DFT results

crystal	space group	experiment	theory	result
orthorhombic GeNNi3	Cmcm, No. 63	-	GGA-PBEsol	bulk modulus B 192 GPa
Na2CeO3	C2/m	-	r²SCAN	net magnetization 0.00 μB per atom
monoclinic MgNa2Se4Si	C2, No. 5	-	r²SCAN	vertical energy gap from the conduction band edge to the next band up 1.08 eV; minimum splitting between the top two valence bands near the VBM 0.05 eV; minimum eigenvalue of the hole effective-mass tensor 1.36 m_e; largest principal effective mass of holes 6.25 m_e; splitting between the spin-up and spin-down valence band maxima 0.00 eV; vertical energy spacing from the valence band edge to the next band below 0.16 eV
(010)-oriented orthorhombic CaSe5Si2 surface	Cmce, No. 64	-	r²SCAN	surface energy 0.17 J m-2
tetragonal Cu2LiTaTe4	P-42m, No. 111	-	r2SCAN+rVV10	modulus of rigidity (G) 13 GPa; elastic modulus (E) 32 GPa
Ba2Ir9Al9	P4/nmm	-	r²SCAN	density ρ 10.90 g/cm³; formation energy ΔE_cp relative to the most competing phases 21 meV atom⁻¹; cohesive energy E_c 5.94 eV/atom; N(E_F) 0.20 per eV per atom
trigonal Au4N2Ti3	P-3m1, No. 164	-	GGA-PBEsol	average volume per atom 13.7 Å^3/atom
tetragonal Ba2Cl7Sc	P42/m, No. 84	-	r²SCAN	net magnetization 0.00 μB per atom
trigonal Ga2Lu3O18ScSr9	P-3c1, No. 165	-	HSE06	calculated E_gap with SO coupling 5.00 eV
stannite CuGaS4Zn2	-	volume = 19.03 Å³/atom (299 K, diffraction)	HSE06	average volume per atom 19.5 Å^3/atom
YSc3Rh4Te4	P-43m	-	r2SCAN+rVV10	net magnetization 0.00 μB per atom
cubic Ag3Te4V	P-43m, No. 215	-	r2SCAN+rVV10	density ρ 5.83 g/cm³; formation energy ΔE_cp relative to the most competing phases 105 meV atom⁻¹; cohesive energy E_c 3.20 eV/atom